DFT results

When orthorhombic MgCo₂O₄ (magnesium cobaltite) [Pnma] is calculated with Boltzmann equation in r2SCAN, the off-diagonal share of the lattice thermal conductivity at 300 K from r2SCAN Boltzmann transport is 4.54 %, the max-to-min anisotropy ratio of the phonon thermal conductivity at 300 K from r²SCAN BTE calculations is 3.97, the lattice contribution to the thermal conductivity along the least conducting axis at 300 K, calculated by solving the BTE with the r²SCAN functional is 6.62 W m⁻¹ K⁻¹, the mean relative phonon linewidth at 300 K (BTE, r2SCAN) is 1.17 % and the r2SCAN BTE lattice thermal conductivity at 300 K, averaged over x, y and z is 14.21 W m⁻¹ K⁻¹.
When orthorhombic Y₂Pt₂O₇ [Pnma] is calculated with Boltzmann equation in r2SCAN, the off-diagonal share of the lattice thermal conductivity at 300 K from r2SCAN Boltzmann transport is 10.00 %, the max-to-min anisotropy ratio of the phonon thermal conductivity at 300 K from r²SCAN BTE calculations is 1.19, the lattice contribution to the thermal conductivity along the least conducting axis at 300 K, calculated by solving the BTE with the r²SCAN functional is 5.57 W m⁻¹ K⁻¹, the mean relative phonon linewidth at 300 K (BTE, r2SCAN) is 2.40 % and the r²SCAN-calculated mean κph at 300 K is 5.9 W m⁻¹ K⁻¹.
When SrCa2O3 [P-3m1] is calculated with Boltzmann equation in r2SCAN, the off-diagonal share of the lattice thermal conductivity at 300 K from r2SCAN Boltzmann transport is 2.78 %, the max-to-min anisotropy ratio of the phonon thermal conductivity at 300 K from r²SCAN BTE calculations is 1.15, the lattice contribution to the thermal conductivity along the least conducting axis at 300 K, calculated by solving the BTE with the r²SCAN functional is 8.27 W m⁻¹ K⁻¹, the mean relative phonon linewidth at 300 K (BTE, r2SCAN) is 2.12 %, the r2SCAN BTE lattice thermal conductivity at 300 K, averaged over x, y and z is 9.10 W m⁻¹ K⁻¹ and the direction-averaged κL (r2SCAN, 300 K, 20 nm grains) is 4.1 W m⁻¹ K⁻¹.
When tetragonal BaCaMgWN₄ [I4̄] is calculated with Boltzmann equation in r2SCAN, the off-diagonal share of the lattice thermal conductivity at 300 K from r2SCAN Boltzmann transport is 4.36 %, the max-to-min anisotropy ratio of the phonon thermal conductivity at 300 K from r²SCAN BTE calculations is 1.63, the lattice contribution to the thermal conductivity along the least conducting axis at 300 K, calculated by solving the BTE with the r²SCAN functional is 3.21 W m⁻¹ K⁻¹, the mean fractional phonon linewidth ⟨Γ/ω⟩ at T = 300 K from r²SCAN is 2.3 % and the r2SCAN BTE lattice thermal conductivity at 300 K, averaged over x, y and z is 4.55 W m⁻¹ K⁻¹.
As measured, ZnO (P63mc) has a thermal conductivity of 54 W/(m K) (hexagonal, 300 K, mean over crystal axes). When zincite (zinc(II) oxide) is calculated with Boltzmann equation in r2SCAN, the off-diagonal share of the lattice thermal conductivity at 300 K from r2SCAN Boltzmann transport is 0.20 %, the max-to-min anisotropy ratio of the phonon thermal conductivity at 300 K from r²SCAN BTE calculations is 1.14, the lattice contribution to the thermal conductivity along the least conducting axis at 300 K, calculated by solving the BTE with the r²SCAN functional is 46.45 W m⁻¹ K⁻¹, the mean relative phonon linewidth at 300 K (BTE, r2SCAN) is 0.77 % and the r²SCAN-calculated mean κph at 300 K is 48.6 W m⁻¹ K⁻¹.
We ran Boltzmann equation in r2SCAN+rVV10 on rhombohedral MgIn₂Se₄ (magnesium indium selenide) [R3̄m] and found that its off-diagonal share of the lattice thermal conductivity at 300 K from r2SCAN Boltzmann transport is 2.00 %, its ratio of the largest to the smallest principal lattice thermal conductivity at 300 K in r2SCAN with van der Waals interactions is 6.1, its lattice contribution to the thermal conductivity along the least conducting axis at 300 K, calculated by solving the BTE with the r²SCAN functional is 1.45 W m⁻¹ K⁻¹, its mode-averaged phonon linewidth normalized by frequency at 300 K in r2SCAN with van der Waals corrections is 1.7 % and its r2SCAN BTE lattice thermal conductivity at 300 K, averaged over x, y and z is 6.41 W m⁻¹ K⁻¹.
We ran Boltzmann equation in r2SCAN on tetragonal MgAl₂GeN₄ [I4̄2m] and found that its off-diagonal share of the lattice thermal conductivity at 300 K from r2SCAN Boltzmann transport is 0.18 %, its max-to-min anisotropy ratio of the phonon thermal conductivity at 300 K from r²SCAN BTE calculations is 1.04, its lowest directional κL at 300 K (r2SCAN) is 90.0 W m⁻¹ K⁻¹, its mean relative phonon linewidth at 300 K (BTE, r2SCAN) is 0.25 % and its r2SCAN BTE lattice thermal conductivity at 300 K, averaged over x, y and z is 92.38 W m⁻¹ K⁻¹.
We ran Boltzmann equation in r2SCAN on SmHfZr4GeNbO16 [P1] and found that its off-diagonal share of the lattice thermal conductivity at 300 K from r2SCAN Boltzmann transport is 35.13 %, its max-to-min anisotropy ratio of the phonon thermal conductivity at 300 K from r²SCAN BTE calculations is 2.16, its lattice contribution to the thermal conductivity along the least conducting axis at 300 K, calculated by solving the BTE with the r²SCAN functional is 1.22 W m⁻¹ K⁻¹, its mean relative phonon linewidth at 300 K (BTE, r2SCAN) is 3.37 % and its r²SCAN-calculated mean κph at 300 K is 2.08 W m⁻¹ K⁻¹.
Experimentally, AlN (P63mc) has a thermal conductivity of 285 W/(m K) (295 K). When rock-salt aluminum nitride is calculated with Boltzmann equation in r2SCAN, the off-diagonal share of the lattice thermal conductivity at 300 K from r2SCAN Boltzmann transport is 1.00 %, the max-to-min anisotropy ratio of the phonon thermal conductivity at 300 K from r²SCAN BTE calculations is 1.00, the lattice contribution to the thermal conductivity along the least conducting axis at 300 K, calculated by solving the BTE with the r²SCAN functional is 75.43 W m⁻¹ K⁻¹, the mean relative phonon linewidth at 300 K (BTE, r2SCAN) is 0.80 %, the r2SCAN BTE lattice thermal conductivity at 300 K, averaged over x, y and z is 75.43 W m⁻¹ K⁻¹ and the direction-averaged κL (r2SCAN, 300 K, 20 nm grains) is 22.9 W m⁻¹ K⁻¹.
We ran Boltzmann equation in r2SCAN on tetragonal HgTaO₃ [P4̄n2] and found that its off-diagonal share of the lattice thermal conductivity at 300 K from r2SCAN Boltzmann transport is 26.95 %, its max-to-min anisotropy ratio of the phonon thermal conductivity at 300 K from r²SCAN BTE calculations is 1.10, its lattice contribution to the thermal conductivity along the least conducting axis at 300 K, calculated by solving the BTE with the r²SCAN functional is 1.91 W m⁻¹ K⁻¹, its mean fractional phonon linewidth ⟨Γ/ω⟩ at T = 300 K from r²SCAN is 2.1 % and its r²SCAN-calculated mean κph at 300 K is 1.98 W m⁻¹ K⁻¹.
We ran Boltzmann equation in r2SCAN on orthorhombic MoSi₂ (molybdenum disilicide) [Cccm] and found that its off-diagonal share of the lattice thermal conductivity at 300 K from r2SCAN Boltzmann transport is 1.36 % and its mean relative phonon linewidth at 300 K (BTE, r2SCAN) is 0.33 %.
When tetragonal GdYH₂O₂ [P4/nmm] is calculated with Boltzmann equation in r2SCAN, the off-diagonal share of the lattice thermal conductivity at 300 K from r2SCAN Boltzmann transport is 2.93 % and the mean relative phonon linewidth at 300 K (BTE, r2SCAN) is 1.68 %.
We ran Boltzmann equation in r2SCAN on orthorhombic ZnPt₂O₅ [Pmn2₁] and found that its off-diagonal share of the lattice thermal conductivity at 300 K from r2SCAN Boltzmann transport is 0.87 %, its max-to-min anisotropy ratio of the phonon thermal conductivity at 300 K from r²SCAN BTE calculations is 5.33, its lattice contribution to the thermal conductivity along the least conducting axis at 300 K, calculated by solving the BTE with the r²SCAN functional is 11.28 W m⁻¹ K⁻¹, its mean relative phonon linewidth at 300 K (BTE, r2SCAN) is 0.51 % and its r²SCAN-calculated mean κph at 300 K is 32.2 W m⁻¹ K⁻¹.
When orthorhombic MgAl₂SiP₄ [Pmc2₁] is calculated with Boltzmann equation in r2SCAN+rVV10, the off-diagonal share of the lattice thermal conductivity at 300 K from r2SCAN Boltzmann transport is 1.26 %, the max-to-min anisotropy ratio of the phonon thermal conductivity at 300 K from r²SCAN BTE calculations is 1.07, the lattice contribution to the thermal conductivity along the least conducting axis at 300 K, calculated by solving the BTE with the r²SCAN functional is 28.04 W m⁻¹ K⁻¹, the mean relative phonon linewidth at 300 K (BTE, r2SCAN) is 0.44 % and the isotropically averaged lattice contribution to the thermal conductivity at 300 K (vdW-corrected r2SCAN) is 29.2 W m⁻¹ K⁻¹.
When monoclinic NaAlSn₅ [P2₁] is calculated with Boltzmann equation in r2SCAN+rVV10, the off-diagonal share of the lattice thermal conductivity at 300 K from r2SCAN Boltzmann transport is 8.04 %, the max-to-min anisotropy ratio of the phonon thermal conductivity at 300 K from r²SCAN BTE calculations is 1.21, the lattice contribution to the thermal conductivity along the least conducting axis at 300 K, calculated by solving the BTE with the r²SCAN functional is 1.19 W m⁻¹ K⁻¹, the mean relative phonon linewidth at 300 K (BTE, r2SCAN) is 4.48 % and the r2SCAN BTE lattice thermal conductivity at 300 K, averaged over x, y and z is 1.33 W m⁻¹ K⁻¹.
When orthorhombic SnONH [Pnma] is calculated with Boltzmann equation in r2SCAN+rVV10, the off-diagonal share of the lattice thermal conductivity at 300 K from r2SCAN Boltzmann transport is 0.75 %, the max-to-min anisotropy ratio of the phonon thermal conductivity at 300 K from r²SCAN BTE calculations is 2.32, the minimum over directions of the lattice thermal conductivity (LTC) at 300 K using r²SCAN with a dispersion correction is 17.74 W m⁻¹ K⁻¹, the mode-averaged phonon linewidth normalized by frequency at 300 K in r2SCAN with van der Waals corrections is 0.8 % and the r2SCAN BTE lattice thermal conductivity at 300 K, averaged over x, y and z is 25.72 W m⁻¹ K⁻¹.
When orthorhombic CrZrV₂O₆ [Ibca] is calculated with Boltzmann equation in r2SCAN, the off-diagonal share of the lattice thermal conductivity at 300 K from r2SCAN Boltzmann transport is 12.01 % and the mean relative phonon linewidth at 300 K (BTE, r2SCAN) is 1.94 %.
We ran Boltzmann equation in r2SCAN on Sr2CaTi3Pd6Sb6 [P3m1] and found that its off-diagonal share of the lattice thermal conductivity at 300 K from r2SCAN Boltzmann transport is 3.00 % and its mean relative phonon linewidth at 300 K (BTE, r2SCAN) is 1.20 %.
As measured, MgO (Fm-3m) has a thermal conductivity of 40 W/(m K) (298 K). We ran Boltzmann equation in r2SCAN on MgO [Fm-3m] and found that its off-diagonal share of the lattice thermal conductivity at 300 K from r2SCAN Boltzmann transport is 0.00 %, its max-to-min anisotropy ratio of the phonon thermal conductivity at 300 K from r²SCAN BTE calculations is 1.00, its lattice contribution to the thermal conductivity along the least conducting axis at 300 K, calculated by solving the BTE with the r²SCAN functional is 58.11 W m⁻¹ K⁻¹, its mean relative phonon linewidth at 300 K (BTE, r2SCAN) is 0.70 % and its r2SCAN BTE lattice thermal conductivity at 300 K, averaged over x, y and z is 58.11 W m⁻¹ K⁻¹.
When hexagonal VSe (vanadium monoselenide) [P6₃/mmc] is calculated with Boltzmann equation in r2SCAN, the off-diagonal share of the lattice thermal conductivity at 300 K from r2SCAN Boltzmann transport is 0.88 % and the mean fractional phonon linewidth ⟨Γ/ω⟩ at T = 300 K from r²SCAN is 0.6 %.
When tetragonal Na₂MgSi [P4/nmm] is calculated with Boltzmann equation in r2SCAN+rVV10, the off-diagonal share of the lattice thermal conductivity at 300 K from r2SCAN Boltzmann transport is 15.68 %, the max-to-min anisotropy ratio of the phonon thermal conductivity at 300 K from r²SCAN BTE calculations is 1.28, the lattice contribution to the thermal conductivity along the least conducting axis at 300 K, calculated by solving the BTE with the r²SCAN functional is 1.67 W m⁻¹ K⁻¹, the mean relative phonon linewidth at 300 K (BTE, r2SCAN) is 3.69 % and the r2SCAN BTE lattice thermal conductivity at 300 K, averaged over x, y and z is 1.98 W m⁻¹ K⁻¹.
When orthorhombic Cu₂Pt₄SiB₂S₁₀ [P222₁] is calculated with Boltzmann equation in r2SCAN, the off-diagonal share of the lattice thermal conductivity at 300 K from r2SCAN Boltzmann transport is 1.86 %, the κph anisotropy (most conductive over least conductive direction) at T = 300 K in r2SCAN is 3.1, the lowest directional κL at 300 K (r2SCAN) is 5.89 W m⁻¹ K⁻¹, the mean fractional phonon linewidth ⟨Γ/ω⟩ at T = 300 K from r²SCAN is 0.9 % and the r2SCAN BTE lattice thermal conductivity at 300 K, averaged over x, y and z is 14.27 W m⁻¹ K⁻¹.
When triclinic PbBi₆O₁₂ [P1̄] is calculated with Boltzmann equation in r2SCAN, the off-diagonal share of the lattice thermal conductivity at 300 K from r2SCAN Boltzmann transport is 48.47 %, the max-to-min anisotropy ratio of the phonon thermal conductivity at 300 K from r²SCAN BTE calculations is 1.46, the lattice contribution to the thermal conductivity along the least conducting axis at 300 K, calculated by solving the BTE with the r²SCAN functional is 0.94 W m⁻¹ K⁻¹, the mean relative phonon linewidth at 300 K (BTE, r2SCAN) is 6.36 % and the r²SCAN-calculated mean κph at 300 K is 1.21 W m⁻¹ K⁻¹.
We ran Boltzmann equation in r2SCAN on hexagonal ZnGa₄ON₄ [P6₃mc] and found that its off-diagonal share of the lattice thermal conductivity at 300 K from r2SCAN Boltzmann transport is 0.22 %, its max-to-min anisotropy ratio of the phonon thermal conductivity at 300 K from r²SCAN BTE calculations is 1.77, its lattice contribution to the thermal conductivity along the least conducting axis at 300 K, calculated by solving the BTE with the r²SCAN functional is 49.67 W m⁻¹ K⁻¹, its mean relative phonon linewidth at 300 K (BTE, r2SCAN) is 0.48 %, its r2SCAN BTE lattice thermal conductivity at 300 K, averaged over x, y and z is 75.26 W m⁻¹ K⁻¹ and its direction-averaged κL (r2SCAN, 300 K, 20 nm grains) is 11.8 W m⁻¹ K⁻¹.
We ran Boltzmann equation in r2SCAN+rVV10 on CsGd2CuS4 [Cmcm] and found that its off-diagonal share of the lattice thermal conductivity at 300 K from r2SCAN Boltzmann transport is 4.05 % and its mean relative phonon linewidth at 300 K (BTE, r2SCAN) is 1.75 %.
We ran Boltzmann equation in r2SCAN on stannite CZGSe [I4̄2m] and found that its off-diagonal share of the lattice thermal conductivity at 300 K from r2SCAN Boltzmann transport is 1.91 % and its mean relative phonon linewidth at 300 K (BTE, r2SCAN) is 2.29 %.
In experiments on Y2Si2O7 (C2/m), the thermal conductivity is 6.5 W/(m K) (polycrystal, 295 K, TDTR on single grains). When y-yttrium pyrosilicate is calculated with Boltzmann equation in r2SCAN, the off-diagonal share of the lattice thermal conductivity at 300 K from r2SCAN Boltzmann transport is 4.64 %, the max-to-min anisotropy ratio of the phonon thermal conductivity at 300 K from r²SCAN BTE calculations is 1.15, the lattice contribution to the thermal conductivity along the least conducting axis at 300 K, calculated by solving the BTE with the r²SCAN functional is 6.99 W m⁻¹ K⁻¹, the mean relative phonon linewidth at 300 K (BTE, r2SCAN) is 1.53 % and the r²SCAN-calculated mean κph at 300 K is 7.4 W m⁻¹ K⁻¹.
We ran Boltzmann equation in r2SCAN+rVV10 on orthorhombic Y₃InSe₆ [Cmc2₁] and found that its off-diagonal share of the lattice thermal conductivity at 300 K from r2SCAN Boltzmann transport is 9.32 %, its max-to-min anisotropy ratio of the phonon thermal conductivity at 300 K from r²SCAN BTE calculations is 1.48, its lattice contribution to the thermal conductivity along the least conducting axis at 300 K, calculated by solving the BTE with the r²SCAN functional is 1.68 W m⁻¹ K⁻¹, its mean relative phonon linewidth at 300 K (BTE, r2SCAN) is 1.47 % and its r2SCAN BTE lattice thermal conductivity at 300 K, averaged over x, y and z is 2.14 W m⁻¹ K⁻¹.
We ran Boltzmann equation in r2SCAN on tetragonal Ag₂AlBO₄ [I4̄] and found that its off-diagonal share of the lattice thermal conductivity at 300 K from r2SCAN Boltzmann transport is 11.89 %, its max-to-min anisotropy ratio of the phonon thermal conductivity at 300 K from r²SCAN BTE calculations is 1.19, its lattice contribution to the thermal conductivity along the least conducting axis at 300 K, calculated by solving the BTE with the r²SCAN functional is 2.63 W m⁻¹ K⁻¹, its mean relative phonon linewidth at 300 K (BTE, r2SCAN) is 3.44 % and its r2SCAN BTE lattice thermal conductivity at 300 K, averaged over x, y and z is 2.96 W m⁻¹ K⁻¹.
When trigonal YCuZnAs₂ [P3m1] is calculated with Boltzmann equation in r2SCAN, the off-diagonal share of the lattice thermal conductivity at 300 K from r2SCAN Boltzmann transport is 4.78 %, the max-to-min anisotropy ratio of the phonon thermal conductivity at 300 K from r²SCAN BTE calculations is 2.77, the lattice contribution to the thermal conductivity along the least conducting axis at 300 K, calculated by solving the BTE with the r²SCAN functional is 1.50 W m⁻¹ K⁻¹, the mean relative phonon linewidth at 300 K (BTE, r2SCAN) is 3.75 % and the r²SCAN-calculated mean κph at 300 K is 3.26 W m⁻¹ K⁻¹.
We ran Boltzmann equation in r2SCAN on rhombohedral BeGaBO₄ [R3̄] and found that its off-diagonal share of the lattice thermal conductivity at 300 K from r2SCAN Boltzmann transport is 4.58 %, its max-to-min anisotropy ratio of the phonon thermal conductivity at 300 K from r²SCAN BTE calculations is 1.48, its lattice contribution to the thermal conductivity along the least conducting axis at 300 K, calculated by solving the BTE with the r²SCAN functional is 11.35 W m⁻¹ K⁻¹, its mean relative phonon linewidth at 300 K (BTE, r2SCAN) is 0.87 % and its r2SCAN BTE lattice thermal conductivity at 300 K, averaged over x, y and z is 13.18 W m⁻¹ K⁻¹.
When tetragonal KMgSb [P4/nmm] is calculated with Boltzmann equation in r2SCAN+rVV10, the off-diagonal share of the lattice thermal conductivity at 300 K from r2SCAN Boltzmann transport is 1.67 %, the max-to-min anisotropy ratio of the phonon thermal conductivity at 300 K from r²SCAN BTE calculations is 2.85, the lattice contribution to the thermal conductivity along the least conducting axis at 300 K, calculated by solving the BTE with the r²SCAN functional is 1.88 W m⁻¹ K⁻¹, the mean relative phonon linewidth at 300 K (BTE, r2SCAN) is 1.33 % and the r2SCAN BTE lattice thermal conductivity at 300 K, averaged over x, y and z is 4.20 W m⁻¹ K⁻¹.